First-principles data

In experiments on Cs2CuNbSe4 (Fddd), a = 5.804, b = 14.486, c = 25.418 Å (293 K, X-ray diffraction, on the paper's own axes). Calculations on Cs2CuNbSe4 (Fddd) with PBEsol yield a lattice constant a of 5.720 Å, a lattice constant b of 14.46 Å, a lattice constant c of 25.17 Å, a density of 4.712 g/cm³, a mean distance to the nearest neighbour of 2.720 Å and a shortest distance from Se to its first shell of neighbours of 2.409 Å.

With PBEsol, we obtain for AgMgN (Pnma) (-0.8% uniaxial strain along [100]) a lattice constant a of 7.538 Å, a lattice constant b of 3.583 Å, a lattice constant c of 5.728 Å, a density of 6.276 g/cm³, a mean distance to the nearest neighbour of 2.239 Å and a shortest distance from Mg to its first shell of neighbours of 2.199 Å.

Calculations on SnSi2CGe2 (Imm2) (+0.8% uniaxial strain along [010]) with LDA yield a lattice constant a of 3.766 Å, a lattice constant b of 11.22 Å, a lattice constant c of 5.304 Å, a density of 4.922 g/cm³, a mean distance to the nearest neighbour of 2.103 Å and a shortest distance from C to its first shell of neighbours of 1.878 Å.

In the lab, unstrained InNi2O6Sb (ordered corundum derivative (Ni3TeO6 type), R3) shows a = 5.216, c = 14.014 Å (powder, hexagonal setting, quoted from earlier experiment). With PBEsol, we obtain for InNi2O6Sb (R3) (+1% biaxial strain in the (0001) plane) a lattice constant a of 5.255 Å, a lattice constant c of 13.81 Å, a density of 6.785 g/cm³, a mean distance to the nearest neighbour of 2.027 Å, a shortest distance from O to its first shell of neighbours of 2.008 Å and a longest distance from O to its first shell of neighbours of 2.276 Å.